{"compound": "Zn4Fe4Rh3RuO16", "space_group": "C2/m", "method": "HSE06 hybrid DFT", "density [g/cm³]": 6.30, "energy above competing phases [meV/atom]": 4}
{"compound": "(1 0 5)-oriented tetragonal intermetallic Y5Ni2Bi surface", "space_group": "I4/mcm, #140", "system": "no spin", "method": "r2SCAN meta-GGA", "surface energy [J/m2]": 1.0}
{"compound": "monoclinic copper mercury indium sulfide (Cu2HgIn2S5)", "space_group": "Cm, #8", "method": "r2SCAN meta-GGA", "volume [Å³/atom]": 22}
{"compound": "orthorhombic nickel indium gallium antimonide (NiIn8Ga7Sb16)", "space_group": "Fmm2, #42", "method": "r2SCAN+rVV10", "density [g/cm³]": 5.70, "energy above competing phases [meV/atom]": 65, "cohesive energy [eV/atom]": 3.02, "states at Fermi level [per eV per atom]": 0.10}
{"compound": "triclinic SrGeO3 (strontium germanate)", "space_group": "P-1, #2", "system": "point defect Va_O^{×}", "method": "r2SCAN meta-GGA", "change of the net moment by a vacancy [μB]": 0.00}
{"compound": "(0 0 1)-oriented orthorhombic calcium zirconate surface", "method": "the study of adsorption in HSE06+D4 (starting from r2SCAN's structures)", "adsorption energy of H by HSE06+D4 [eV]": 1.00}
{"compound": "orthorhombic radium lanthanum aluminum oxide (RaLaAlO4)", "space_group": "P2_12_12_1, #19", "method": "r2SCAN meta-GGA", "energy of formation [eV/atom]": -3.4}
{"compound": "β-Mg3As2", "space_group": "P-3m1", "method": "HSE06 hybrid DFT", "calculated least direct gap [eV]": 1.77, "calculated band gap with spin-orbit coupling [eV]": 1.50, "lab value": "Mg3As2 (cubic, Ia-3): band gap 2.6 eV"}
{"compound": "tetragonal BiF5 (bismuth pentafluoride)", "space_group": "I4/m, #87", "method": "r2SCAN+rVV10", "volume [Å³/atom]": 14, "lab value": "volume 15.26 Å³/atom (diffraction)"}
{"compound": "monoclinic V16PSe15", "space_group": "Cm, #8", "method": "r2SCAN meta-GGA", "volume [Å³/atom]": 18}
{"compound": "CrP2", "space_group": "C2/m", "system": "interstitial C", "method": "r2SCAN meta-GGA", "remark": "in a cell of 18 atoms", "binding energy of one added C atom [eV]": -3.07, "volume that one added C atom takes up [Å³]": 14.7}
{"compound": "rhombohedral sodium zirconium nitride (NaZr3N4)", "space_group": "R-3m, #166", "method": "r2SCAN meta-GGA", "bulk modulus [GPa]": 157}